Computed values

r2SCAN+rVV10 gives S5Ta2 (P21/m, No. 11) an average volume per atom of 20.0 A^3/atom.
r2SCAN+rVV10 gives O7Zr3 (P21/c, No. 14) an average volume per atom of 12.0 A^3/atom.
vdW-DF3-opt2 predicts that β-tin monoselenide has an average volume per atom of 26.6 A^3/atom. Measurements on SnSe (Fm-3m) find a volume of 27.27 Å³/atom (diffraction).
r2SCAN meta-GGA gives BaMn3S4 (Pa-3, No. 205) an average volume per atom of 24.7 A^3/atom.
r2SCAN+rVV10 predicts that Cu3O4Sn (P-1, No. 2) has an average volume per atom of 12.2 A^3/atom.
r2SCAN+rVV10 predicts that TaFe2As3 (Pmn21) has an average volume per atom of 15.1 A^3/atom.
r2SCAN meta-GGA predicts that CoO6Pd2Zr (P1, No. 1) has an average volume per atom of 11.1 A^3/atom.
r2SCAN+U+rVV10 predicts that CCoFO3 (P2/m, No. 10) has an average volume per atom of 13.3 A^3/atom.
r2SCAN meta-GGA predicts that InNO4Sr (P-1, No. 2) has an average volume per atom of 13.7 A^3/atom.
r2SCAN+rVV10 predicts that ClS3Sn2Y (Cm, No. 8) has an average volume per atom of 26.7 A^3/atom.
r2SCAN meta-GGA predicts that Hf7O15Sr (P-1, No. 2) has an average volume per atom of 12.0 A^3/atom.
r2SCAN+rVV10 gives Cu2PdSb2 (P21/m, No. 11) an average volume per atom of 17.7 A^3/atom.
r2SCAN meta-GGA predicts that Cr2GaN2V (P-6m2, No. 187) has an average volume per atom of 10.5 A^3/atom.
r2SCAN meta-GGA gives bismuth tetroxide (BiO2) (C2/c, No. 15) an average volume per atom of 14.3 A^3/atom. Experiment gives BiO2 (C2/c) a volume of 13.98 Å³/atom (diffraction).
r2SCAN+rVV10 predicts that AgCu2Se2 (P21/c) has an average volume per atom of 18.6 A^3/atom.
r2SCAN+rVV10 predicts that GeNbTe4Ti (Pm, No. 6) has an average volume per atom of 26.0 A^3/atom.
r2SCAN+rVV10 predicts that LaLuTe3 (Pnma) has an average volume per atom of 32.8 A^3/atom.
r2SCAN meta-GGA gives Au2O6RuSc (P-1, No. 2) an average volume per atom of 16.6 A^3/atom.
r2SCAN meta-GGA gives HfNNi2 (P4/nmm, No. 129) an average volume per atom of 11.8 A^3/atom.
r2SCAN+rVV10 gives ruthenium trioxide (RuO3) (Cmcm, No. 63) an average volume per atom of 11.5 A^3/atom.
r2SCAN meta-GGA gives GaPSZn (R3m, No. 160) an average volume per atom of 20.0 A^3/atom.
r2SCAN meta-GGA gives Cd2Sc2O5 (C2/m) an average volume per atom of 13.0 A^3/atom.
r2SCAN+rVV10 gives CrNb2S4 (P-3m1) an average volume per atom of 17.1 A^3/atom.
LAK predicts that P2Si3Zn (I-4, No. 82) has an average volume per atom of 19.8 A^3/atom.